Computed values

We ran r2SCAN on Fe$_3$Li$_2$Ni$_9$P$_3$Si$_4$ [P$\bar{6}$] and found that its maximum atomic magnetic moment μ$_{max}$ is 2.28 Bohr magnetons, its saturation magnetization is 0.30 T, its modulus of the electron spin polarization P(E$_F$) is 1 % and its energy change from FM to the most stable non-FM ordering is 14.6 meV per magnetic atom. We ran r2SCAN on scandium chromium iridium oxide (ScCrIrO$_6$) [P$\bar{3}$1c] and found that its maximum atomic magnetic moment μ$_{max}$ is 2.04 Bohr magnetons, its saturation magnetization is 0.00 T and its modulus of the electron spin polarization P(E$_F$) is 100 %. When lithium palladium ruthenium fluoride (LiPdRuF$_6$) [P312] is calculated with r2SCAN+rVV10, the maximum atomic magnetic moment μ$_{max}$ is 1.32 Bohr magnetons, the saturation magnetization is 0.00 T and the energy change from FM to the most stable non-FM ordering is -2 meV per magnetic atom. When CoMnN$_4$Si$_2$ [P2$_1$] is calculated with r2SCAN, the maximum atomic magnetic moment μ$_{max}$ is 3.81 Bohr magnetons, the saturation magnetization is 0.00 T and the energy change from FM to the most stable non-FM ordering is -207 meV per magnetic atom. We ran r2SCAN on ReSiO4 [Cmcm] and found that its maximum atomic magnetic moment μ$_{max}$ is 1.35 Bohr magnetons and its saturation magnetization is 0.00 T. When sodium vanadium selenide (NaV$_3$Se$_4$) [C2/m] is calculated with r2SCAN, the maximum atomic magnetic moment μ$_{max}$ is 2.24 Bohr magnetons, the saturation magnetization is 0.00 T, the modulus of the electron spin polarization P(E$_F$) is 0.0 % and the energy change from FM to the most stable non-FM ordering is -39 meV per magnetic atom. We ran r2SCAN+U on LiMn3Cr2O8 [Cm] (remark: the magnetic order is undecided) and found that its maximum atomic magnetic moment μ$_{max}$ is 3.99 Bohr magnetons, its saturation magnetization is 0.64 T and its energy change from FM to the most stable non-FM ordering is -9 meV per magnetic atom. When beryllium manganese oxide (BeMn$_2$O$_4$) [Pnma] is calculated with r2SCAN+U, the maximum atomic magnetic moment μ$_{max}$ is 3.32 Bohr magnetons, the saturation magnetization is 0.00 T and the energy change from FM to the most stable non-FM ordering is -49 meV per magnetic atom. We ran r2SCAN on Mn2PtO6 [C2/m] (remark: the magnetic order is undecided) and found that its maximum atomic magnetic moment μ$_{max}$ is 2.43 Bohr magnetons, its saturation magnetization is 0.00 T, its modulus of the electron spin polarization P(E$_F$) is 95 % and its energy change from FM to the most stable non-FM ordering is -35 meV per magnetic atom. When rubidium vanadium bromide (Rb$_3$V$_2$Br$_9$) [P6$_3$/mmc] is calculated with r2SCAN+U+rVV10 (remark: the magnetic order is undecided), the maximum atomic magnetic moment μ$_{max}$ is 1.81 Bohr magnetons, the saturation magnetization is 0.11 T and the energy change from FM to the most stable non-FM ordering is 0.0 meV per magnetic atom. We ran r2SCAN+U on cesium vanadium oxide (CsV$_2$O$_5$) [P4/n] and found that its maximum atomic magnetic moment μ$_{max}$ is 0.65 Bohr magnetons, its saturation magnetization is 0.00 T and its energy change from FM to the most stable non-FM ordering is -6 meV per magnetic atom. When potassium vanadium oxide (K$_2$V$_2$O$_5$) [P4/mmm] is calculated with r2SCAN+U (remark: the magnetic order is undecided), the maximum atomic magnetic moment μ$_{max}$ is 0.85 Bohr magnetons, the saturation magnetization is 0.20 T, the modulus of the electron spin polarization P(E$_F$) is 100 % and the energy change from FM to the most stable non-FM ordering is 1 meV per magnetic atom. When sodium magnesium iron oxide (NaMgFe$_2$O$_4$) [R$\bar{3}$m] is calculated with r2SCAN, the maximum atomic magnetic moment μ$_{max}$ is 3.56 Bohr magnetons, the saturation magnetization is 0.00 T and the modulus of the electron spin polarization P(E$_F$) is 0.0 %. When the Gd-Sc-Bi compound GdScBi [I4/mmm] is calculated with r2SCAN, the maximum atomic magnetic moment μ$_{max}$ is 7.45 Bohr magnetons, the saturation magnetization is 1.25 T, the modulus of the electron spin polarization P(E$_F$) is 61 % and the energy change from FM to the most stable non-FM ordering is 48 meV per magnetic atom. We ran r2SCAN on the Ti-Sn compound Ti$_3$Sn [Pm$\bar{3}$m] and found that its maximum atomic magnetic moment μ$_{max}$ is 1.07 Bohr magnetons, its saturation magnetization is 0.63 T, its modulus of the electron spin polarization P(E$_F$) is 54 % and its energy change from FM to the most stable non-FM ordering is 15 meV per magnetic atom. When the Mn-Rh-Sn compound MnRhSn [P4/nmm] is calculated with r2SCAN, the maximum atomic magnetic moment μ$_{max}$ is 4.06 Bohr magnetons, the saturation magnetization is 0.92 T, the modulus of the electron spin polarization P(E$_F$) is 8 % and the energy change from FM to the most stable non-FM ordering is 19.9 meV per magnetic atom. When the V-Al compound V$_4$Al [R$\bar{3}$m] is calculated with r2SCAN, the maximum atomic magnetic moment μ$_{max}$ is 1.87 Bohr magnetons, the saturation magnetization is 0.00 T and the modulus of the electron spin polarization P(E$_F$) is 0.0 %. When copper cobalt selenide (Cu$_2$Co$_3$Se$_4$) [P$\bar{4}$m2] is calculated with r2SCAN, the maximum atomic magnetic moment μ$_{max}$ is 2.26 Bohr magnetons, the saturation magnetization is 0.00 T and the energy change from FM to the most stable non-FM ordering is -153 meV per magnetic atom. When Na2NiPdF6 [R3] is calculated with r2SCAN+U, the maximum atomic magnetic moment μ$_{max}$ is 1.73 Bohr magnetons and the saturation magnetization is 0.00 T. In experiments on EuAl2Ge2 (P-3m1), the saturation moment per atom is 1.4 μB (trigonal CaAl2Si2-type, single crystal, 2 K, isothermal magnetization). We ran r2SCAN on europium aluminum germanide (EuAl$_2$Ge$_2$) [P$\bar{3}$m1] and found that its maximum atomic magnetic moment μ$_{max}$ is 6.79 Bohr magnetons, its saturation magnetization is 0.73 T, its modulus of the electron spin polarization P(E$_F$) is 72 % and its energy change from FM to the most stable non-FM ordering is 0.0 meV per magnetic atom. When tantalum molybdenum oxide (TaMoO$_4$) [P2/c] is calculated with r2SCANh, the maximum atomic magnetic moment μ$_{max}$ is 1.62 Bohr magnetons and the saturation magnetization is 0.00 T. When CsRbAgF6 [Cm] is calculated with r2SCAN (remark: the magnetic order is undecided), the maximum atomic magnetic moment μ$_{max}$ is 0.37 Bohr magnetons, the saturation magnetization is 0.00 T and the energy change from FM to the most stable non-FM ordering is -1 meV per magnetic atom. We ran PBE on cerium iridium platinum boride (CeIrPtB$_2$) [Fdd2] and found that its maximum atomic magnetic moment μ$_{max}$ is 0.65 Bohr magnetons, its saturation magnetization is 0.11 T, its modulus of the electron spin polarization P(E$_F$) is 18 % and its energy change from FM to the most stable non-FM ordering is 0.0 meV per magnetic atom. When H$_3$MnO$_3$ [Cc] is calculated with r2SCAN+U+rVV10, the maximum atomic magnetic moment μ$_{max}$ is 3.40 Bohr magnetons, the saturation magnetization is 0.90 T and the energy change from FM to the most stable non-FM ordering is 18 meV per magnetic atom.